When arsenic(III) chloride (space group No. 14) (at 8 gigapascals) is calculated with evGW0@PBEsol, the calculated lowest direct band-gap energy E_dir is 4.354 eV. We ran r²SCAN on RuCu₃Al₄ (space group No. 123) and found that its average DOS within approximately ±0.2 eV of the Fermi level is 0.250 states/eV per atom. We ran r²SCAN on NbMoPtNi (space group Pmmm) and found that its average DOS within approximately ±0.2 eV of the Fermi level is 0.742 states/eV per atom and its ⟨vF⟩ is 3.931 10⁵ m/s. Experiment gives AgInSe2 (I-42d) a volume of 27.00 Å³/atom (diffraction). We ran PET-MAD-S 1.6 (machine-learned potential) on silver indium selenide (space group No. 166) and found that its mean atomic volume is 22.5 Å3/atom. When Pb₃NiO₄ (space group No. 167) is calculated with HSEsol, the magnetization M is 0.25 Bohr magnetons per atom. When Na₂CeN₂ (space group No. 164) is calculated with PBEsol, the mean atomic volume is 15.3 Å3/atom. When MoRu3 (space group Pmm2) (-1% uniaxial strain along [010]) is calculated with SCAN, the calculated band-gap energy is 0.00 eV. When V3Si5Ge (space group C2) is calculated with r²SCAN, the mean atomic volume is 12.8 Å3/atom. When K₅Co₂S₄Br (space group No. 107) is calculated with PBEsol, the hole effective mass mh* harmonically averaged over directions is 2.011 m₀ and the largest single-site spin moment (m_max) is 1.911 μ_B. We ran HSE06+BSE on C₆H₁₈Si₂S (space group No. 15) and found that its Eb^exc of the direct-exciton ground state is 1.432 eV, its EX (lowest bright state) is 4.844 eV and its refractive index at 589 nm including excitonic effects is 1.735. We ran PBEsol on NaScRuH6 (space group F-43m) (on the lattice of NaLaRuH6) and found that its effective mass of electrons is 1.01 m₀. In experiments on SO2 (Aea2), the volume is 18.45 Å³/atom (143 K, diffraction). We ran PET-MAD-S 1.6 (machine-learned potential) on sulphur dioxide (space group No. 46) and found that its mean atomic volume is 23.2 Å3/atom. When Cs₃Na₃P₂ (space group No. 156) is calculated with PBEsol, the calculated band-gap energy is 0.00 eV. We ran PBEsol on Hf₂Zr₂Pt₃Au (space group No. 38) and found that its mean atomic volume is 18.5 Å3/atom. When TlGaSSe (space group P63mc) (+2.4% uniaxial strain along [11-20]) is calculated with HSE06+D3, the calculated band-gap energy is 0.83 eV. We ran PBEsol on Li₂SrCrO₄ (space group No. 121) and found that its isotropic shear modulus μ (Hill approximation) is 40.02 GPa, its E_Hill is 104.3 GPa, its stiffness matrix element C11 is 177.3 GPa, its stiffness matrix element C12 is 59.03 GPa, its stiffness matrix element C13 is 56.92 GPa and its stiffness matrix element C33 is 114.7 GPa.